Q: What does HSE06 give for KCaScF6 (P-6)?
A: The Debye temperature derived from elastic moduli is 463.3 K.

Q: What does PET-MAD-S 1.6 (machine-learned potential) give for BaAl3Si (I4mm)?
A: The atomic volume is 22 A^3/atom.

Task: estimate the HSE06 result for Sr3BaS4 (P4/mmm).
Answer: density 3.785 g/cm3, mean distance to the closest neighbouring atom 3.016 angstrom, a-axis length 4.347 angstrom, cell parameter along the c axis 12.27 angstrom and mean distance between the barium site and the 6 closest atoms 3.099 angstrom

Task: estimate the HSEsol result for Ga2PbBr6 (R3).
Answer: theoretical energy gap 3.3 eV

Task: estimate the r2SCAN result for CaBeSi2As4 (I-4).
Answer: atomic volume 23 A^3/atom

Q: What does PBEsol give for BaSr3Mg2AsP3 (Cm) (remark: doubtful)?
A: The low-frequency dielectric constant is 16.

Q: What does LDA give for MgCd2Hg2Se5 (I-4m2)?
A: The atomic volume is 27 A^3/atom.

Q: What does HSE06 give for Sr2PbGeO4 (Pmm2)?
A: The theoretical energy gap is 1.9 eV.

Task: estimate the HSE06 result for In4NAs2Bi (I-4).
Answer: heat of formation 0.0 eV/atom

Q: What does r2SCAN give for chalcopyrite AgInS2 (I-42d) (-1.5% biaxial strain in the (001) plane)?
A: The ε_zz (z normal to the (001) plane) is 2.256 %.

Task: estimate the MACE-MPA-0 (machine-learned potential) result for SbSeO (I4/mmm).
Answer: heat of formation -0.8 eV/atom

Task: estimate the r2SCAN result for beryllium sulphide (P42/mnm) (under uniaxial strain of +1% in the [001] direction, other dimensions fixed).
Answer: E(ε) − E(0) 0.859 meV/atom and applied uniaxial stress (σ > 0 for tension) 1.942 GPa

Task: estimate the HISS+SOC result for Ti4NiAg (Cmmm).
Answer: atomic volume 16 A^3/atom

Q: What does HSE06 give for HgSc4Sb4S (R3m)?
A: The theoretical energy gap is 1.3 eV.

Task: estimate the r2SCAN+rVV10 result for gallium niobate (C2/m).
Answer: theoretical direct band gap 4.306 eV

Task: estimate the optB88-vdW result for Cd3ZnSe3Te (Pm).
Answer: theoretical direct band gap 0.529 eV

Task: estimate the vdW-DF result for CdSiN2 (I-42d) (at 5 GPa).
Answer: atomic volume 12 A^3/atom

Q: What does SCAN+rVV10 give for Cu2VTe3S (Cm)?
A: The atomic volume is 25 A^3/atom.

Task: estimate the PBEsol result for Sn6STe5 (P-3m1) (-4.5% (10-10) biaxial strain) (remark: doubtful: differences from other cells or methods may come from unequal k-meshes, smearings or other settings; without LO-TO splitting).
Answer: highest phonon wavenumber at q = 0 (without LO–TO splitting) 197 1/cm

Task: estimate the PET-OMAD-S (machine-learned potential) result for Ti2Rh (I4/mmm).
Answer: bulk modulus B_0 156 GPa

Task: estimate the r2SCAN result for TiV2 (I4/mmm).
Answer: in-plane ρ_0 × λ (⊥ c) 5.475 10⁻¹⁶ Ω m² and c-axis resistivity–mean free path product 9.739 10⁻¹⁶ Ω m²

Task: estimate the r2SCAN+D3(BJ) result for LaCl2I (R-3m).
Answer: average electron effective mass 8.57 m_0

Task: estimate the r2SCAN+D3(BJ)-ATM result for BaCu2GeS4 (P3121) (remark: without LO-TO splitting).
Answer: highest phonon wavenumber at q = 0 (without LO–TO splitting) 395 1/cm

Task: estimate the r2SCAN+rVV10 result for In5AlAs6 (P3m1).
Answer: heat of formation -0.4 eV/atom

Q: What does HSE06 give for Ni3In (P63/mmc) (-2.4% axial strain in the [1-100] direction) (remark: doubtful: the cell isn't fully relaxed)?
A: The net magnetic moment μ is 0.6 Bohr magnetons per atom.

Task: estimate the r2SCAN result for Ga2Al3P4As (Imm2) (P = 2 GPa).
Answer: atomic volume 20 A^3/atom

Q: What does r2SCAN give for vanadium disulfide (R-3m)?
A: The near-Fermi-level density of states (DOS, window half-width ≈ 0.2 eV) is 0.317 states/eV per atom, the mean carrier speed at the Fermi energy is 1.580 10⁵ m/s, the DOS spin polarization near E_F is 58.85 % and the largest on-site spin moment is 1.135 μB.

Q: What does evGW@r2SCAN give for SnZnS2 (P63mc)?
A: The theoretical energy gap is 1.3 eV.

Task: estimate the PBEsol result for Sr2TiPbO6 (Fm-3m).
Answer: average electron effective mass 0.38 m_0

Q: What does PBEsol give for Tl3TaS4 (I-43m)?
A: The a-axis length is 7.594 angstrom, the density is 6.995 g/cm3 and the mean distance to the closest neighbouring atom is 2.584 angstrom.
In the lab, it shows a = 7.67 Å (diffraction).

Task: estimate the MACE-MPA-0 (machine-learned potential) result for LaPdMnGe2 (I-4m2) (P = 10 GPa).
Answer: atomic volume 18 A^3/atom

Q: What does RPA@r2SCAN give for Cr2Zn (I4/mmm) (remark: not the ground state; doubtful: it includes the strain energy of another functional's geometry)?
A: The heat of formation is 0.1 eV/atom.